6H-SiC (space group P63mc), +0.5% biaxial strain in the (0001) plane | DFT (PBE) | cell volume per atom: 10.6 Å³/atom; vs observed: unstrained SiC (6-layer polytype, P63mc): volume 10.36 Å³/atom (diffraction)
GeC₇ (space group P4̄3m) | GFN1-xTB (tight binding) | cell volume per atom: 7.1 Å³/atom
Fe₂SeTe (space group P6̄m2) | SevenNet-l3i5 (machine-learned potential) | cell volume per atom: 16.9 Å³/atom
ZnTa₂O₆ (space group C2/m) | DFT (PBEsol) | cell volume per atom: 12.2 Å³/atom; vs observed: ZnTa2O6 (Pbcn): volume 11.32 Å³/atom (diffraction)
Co₃Ni₂Si₁₀ (space group I4/mmm) | LAK | cell volume per atom: 12.8 Å³/atom
Sc₂Nb₂CN₃ (space group R3̄m) | PET-MAD-S 1.6 (machine-learned potential) | cell volume per atom: 11.3 Å³/atom
LaLuY₂O₆ (space group I4̄2m) | DFT (r2SCAN) | cell volume per atom: 14.7 Å³/atom
GaAl₂N₃ (space group P3m1), (101̄0)-plane biaxial strain: -0.75% | DFT (PBEsol) | cell volume per atom: 10.7 Å³/atom
Lu₃Ni₂Si₃ (space group Cmcm) | DFT (PBE) | cell volume per atom: 17.2 Å³/atom
hexagonal WO₃ (space group P6/mmm), under uniaxial strain of +3% in the [11̄00] direction | DFT (PBEsol) | cell volume per atom: 15.4 Å³/atom; vs observed: unstrained WO3 (P6/mmm): volume 14.99 Å³/atom (diffraction)
In₂PAs (space group P3m1) | RPBE | cell volume per atom: 29.3 Å³/atom
Nb₃W₃Co₆Ag (space group Cm) | DFT (PBEsol) | cell volume per atom: 13.3 Å³/atom